- Co2RhAl (Immm): PBEsol density of states within about 0.2 eV of the Fermi level 1.024 states/eV per atom, mean Fermi velocity 2.396 10⁵ m/s, spin polarisation near the Fermi level -64.19 %, largest spin moment on one atom 1.582 μB, Drude plasma energy (mean over directions) 4.776 eV, resistivity times mean free path, ρλ (mean over directions) 8.632 10⁻¹⁶ Ω m²
- Ni3RuSi8 (P4/mmm): MACE-MPA-0 (machine-learned potential) lowest optical phonon at the zone centre (negative if imaginary) 84.78 cm⁻¹
- SnBa2 (Pnma), +3% [001] uniaxial strain: RPBE volume 46.7 Å³ per atom
- LiZnNbO4 (P4122): PBEsol hole mass (harmonic mean over directions) 2.422 m_e
- SnSiS (P4/nmm): PBEsol volume 19.9 Å³ per atom
- MoWSTe3 (P3m1), ε_biax = -2% in the (0001) plane: rev-vdW-DF2 strain normal to the (0001) plane 0.955 %
- breithauptite (NiSb) (P63/mmc), ε_biax = -2% in the (0001) plane: MACE-MPA-0 (machine-learned potential) volume 17.3 Å³ per atom; vs measured: unstrained NiSb (P63/mmc): volume 17.28 Å³/atom (diffraction)
- Ag (Fm-3m): PBEsol volume 16.6 Å³ per atom; vs measured: volume 16.87 Å³/atom (diffraction)